Crystal & Space group & System & Theory & Remark & Volume [Å³/atom] & measured \\
\hline
Zr2Ni4GaSb & P-3m1 & +1% uniaxial strain along [1-100] & r2SCAN & - & 15.2 & - \\
NbVRu4Zn2 & P4/mmm & - & optPBE-vdW & - & 14.4 & - \\
Ba2IrO4 & I4/mmm & - & MS-B86bl & - & 15.6 & - \\
NiAs-type scandium monotelluride & - & [11-20] axis strained uniaxially by -1.6% & r2SCAN & - & 25.6 & - \\
cobalt monoboride & Pnma & - & mBEEF & - & 7.4 & volume 7.86 Å³/atom (diffraction) \\
UNiP2 & P4/nmm & +0.5% (001) biaxial strain & PET-OMat-S (machine-learned potential) & - & 15.9 & - \\
Cs2YbBrCl3 & Cmcm & - & r2SCAN & - & 35.9 & - \\
Al2GeS & I-42d & at 2 GPa & PBEsol & - & 21.3 & - \\
Po & P3221 & - & r2SCAN & - & 38.8 & Po (Pm-3m): volume 37.43 Å³/atom (283 K, diffraction) \\
Cu5Zn2Ga & I4/mmm & - & PBEsol & - & 12.2 & - \\
MgZnSe2 & R3m & - & HSE06 & - & 24.7 & - \\
In7GaSe4S4 & P3m1 & +1.5% (0001) biaxial strain & rev-vdW-DF2 & - & 28.2 & - \\
Hf2N2Se & P63/mmc & -1.6% (0001) biaxial strain & r2SCAN & - & 14.5 & - \\
CsVBr6 & F-43m & - & PET-OMat-S (machine-learned potential) & - & 40.7 & - \\
Ta2OsIr2NiZn2 & C222 & under 10 GPa pressure & r2SCAN & - & 14.0 & - \\
Ba6Bi3N2 & I4/mmm & [110] axis strained uniaxially by +1% & HSE06 & doubtful: it relaxed to a cell whose proportions differ from the given one's by over 8% & 37.8 & - \\